Task: estimate the PBE result for hexagonal InSe (P6_3mc).
Answer: DOS near E_F (about ±0.2 eV) 0.428 states/eV per atom and energy relative to the I4/mcm phase 105.1 meV atom⁻¹

Task: estimate the LAK result for hexagonal AlGaIn2O6 (P-6m2).
Answer: calculated minimum vertical band gap 3.083 eV

Task: estimate the r2SCAN+rVV10 result for Ge4SSeTe2 (Pm).
Answer: mean atomic volume 25 A^3/atom

Q: What does PET-OMat-S (machine-learned potential) give for InGaNSb (P3m1) (remark: without LO-TO splitting)?
A: The maximum zone-center phonon frequency (no LO-TO splitting) is 496 cm^-1.

Task: estimate the PBEsol result for rhombohedral Al2N5Sc3 (R-3m).
Answer: ρ_calc 4.278 g/cc, mean nearest-neighbour (NN) spacing 2.146 Å, lattice parameter a 3.053 Å, lattice parameter c 37.34 Å and avg. NN distance at the Al site (6 neighbors) 2.099 Å

Q: What does mBJ give for tetragonal Ge2O6TiZr (I4mm)?
A: The m_h* (harmonic average over directions) is 0.850 m0.

Q: What does SCAN give for tetragonal InN2Sc (P4/mmm)?
A: The mean atomic volume is 12 A^3/atom.

Q: What does r2SCAN give for MoCo3Ge4 (R3)?
A: The DOS near E_F (about ±0.2 eV) is 0.547 states/eV per atom, the spin polarisation near the Fermi level is -36.64 % and the maximum local spin moment is 0.997 μB.

Task: estimate the PBEsol result for CaAgGaSb2 (P3m1).
Answer: DOS near E_F (about ±0.2 eV) 0.288 states/eV per atom

Q: What does PBE give for rhombohedral Au5Sn (R32) (uniaxial strain ε = -1.5% along [1-100])?
A: The mean atomic volume is 19 A^3/atom.
When unstrained Au5Sn (R32) is measured, the volume is 17.88 Å³/atom (diffraction).

Q: What does rev-vdW-DF2 give for trigonal Ge2In2O5 (P-3m1) (lattice fixed to that of Ge2Ga2O5)?
A: The mean nearest-neighbour (NN) spacing is 2.183 Å and the avg. NN distance at the In site (3 neighbors) is 2.027 Å.

Q: What does r2SCAN give for trigonal CNbTa (P3m1) (17% unlike-species pairs, P3m1 ordering)?
A: The DOS near E_F (about ±0.4 eV) is 0.305 states/eV per atom and the configurational energy relative to the ordered P3m1 structure containing 33% unlike pairs is 1.154 meV atom⁻¹.

Q: What does r2SCAN give for trigonal Al2GaNSb2 (P3m1)?
A: The mean atomic volume is 23 A^3/atom.

Q: What does PET-OMAD-S+D3(BJ) (machine-learned potential) give for trigonal Ba2NbSbTe6 (P-3m1) (P = 2 GPa)?
A: The mean atomic volume is 30 A^3/atom.

Task: estimate the r2SCAN result for tetragonal Hf2NbO8Ti (P-42m) (remark: doubtful: it includes the strain energy of another functional's geometry).
Answer: ΔE_f -3.4 eV atom⁻¹

Task: estimate the PBEsol+D3 result for 3C-AlN.
Answer: mean atomic volume 10 A^3/atom
When AlN (P63mc) is measured, the volume is 10.43 Å³/atom (diffraction).

Q: What does PBEsol give for Na6Cl5I (Cmmm) (+0.5% biaxial strain in the (001) plane)?
A: The longest I–neighbour distance in the first coordination sphere is 3.072 Å and the lattice strain perpendicular to the (001) planes is -0.203 %.

Task: estimate the PET-OMat-S (machine-learned potential) result for monoclinic N6Nb3TaTi2 (Cm) ((100) plane strained biaxially by +1.2%).
Answer: energy relative to the unstrained structure 5.389 meV atom⁻¹ and mean in-plane normal stress in the tension-positive convention 6.258 GPa

Task: estimate the MACE-MPA-0 (machine-learned potential) result for tetragonal Ag3In2Sn (P4/mmm).
Answer: second-order elastic constant C44 2.19 GPa, ν_H 0.457, polycrystalline longitudinal sound velocity 2.655 km/s, transverse elastic wave velocity in the polycrystal 0.751 km/s and Debye temperature derived from elastic moduli 91.38 K

Task: estimate the HSE06@PBE result for rhombohedral AlAsPY (R3m).
Answer: calculated minimum vertical band gap 2.215 eV

Task: estimate the RPBE result for monoclinic CoGeNiSi (Pm) (uniaxial strain ε = -1.6% along [100]).
Answer: mean atomic volume 13 A^3/atom

Task: estimate the rev-vdW-DF2 result for trigonal MoPdTe4 (P-3m1).
Answer: DOS near E_F (about ±0.2 eV) 0.654 states/eV per atom

Task: estimate the PBE result for GaAlO3 (Cm).
Answer: calculated VBM–CBM gap 3.3 eV
Experiment gives GaAlO3 (alloy, R-3c) a band gap of 6.45 eV (film, XPS energy-loss onset).

Q: What does PBE give for NbWMo5 (Fmm2) (+1.6% uniaxial strain along [001], other dimensions held)?
A: The DOS near E_F (about ±0.2 eV) is 0.527 states/eV per atom.

Q: What does PBEsol give for TiCrC2 (R-3m) (-1.6% biaxial strain in the (11-20) plane)?
A: The mean atomic volume is 9 A^3/atom.

Task: estimate the LDA result for rhombohedral CFe2O (R-3m).
Answer: DOS near E_F (about ±0.2 eV) 0.956 states/eV per atom, ⟨v_F⟩ 1.917 10⁵ m/s, spin polarisation near the Fermi level -72.69 % and maximum local spin moment 1.749 μB

Task: estimate the MACE-MPA-0 (machine-learned potential) result for rhombohedral HgS2Sn (R-3m) (remark: without LO-TO splitting).
Answer: maximum zone-center phonon frequency (no LO-TO splitting) 166 cm^-1

Q: What does PBE give for triclinic AlGaN4Sc2 (P-1) (80% unlike-species pairs, P-1 ordering)?
A: The polycrystalline longitudinal sound velocity is 8.831 km/s, the transverse elastic wave velocity in the polycrystal is 5.225 km/s and the Debye temperature derived from elastic moduli is 788.7 K.

Q: What does PBEsol give for cubic BaTiO3 (Pm-3m)?
A: The lattice parameter a is 3.984 Å, the ρ_calc is 6.122 g/cc, the mean nearest-neighbour (NN) spacing is 2.157 Å, the shortest Ti nearest-neighbour distance is 1.992 Å and the longest Ti–neighbour distance in the first coordination sphere is 1.992 Å.
When it is measured, a = 4.01 Å (cubic perovskite, just above 120 C) and the density is 6.02 g/cm³ (cubic).

Task: estimate the vdW-DF2 result for orthorhombic Be3CdHgSe5 (Imm2).
Answer: electron band mass 0.15 m0

Task: estimate the PBE0@PBE result for a 2D form of CdS.
Answer: conduction band minimum below the vacuum level 3.8 eV

Task: estimate the r2SCAN result for tetragonal AlAsO4 (P-42_1m) (remark: doubtful: it includes the strain energy of another functional's geometry).
Answer: ΔE_f -2.1 eV atom⁻¹
When AlAsO4 (P3121) is measured, the formation enthalpy is -1431.1 kJ/mol, or -2.4721 eV/atom (298.15 K).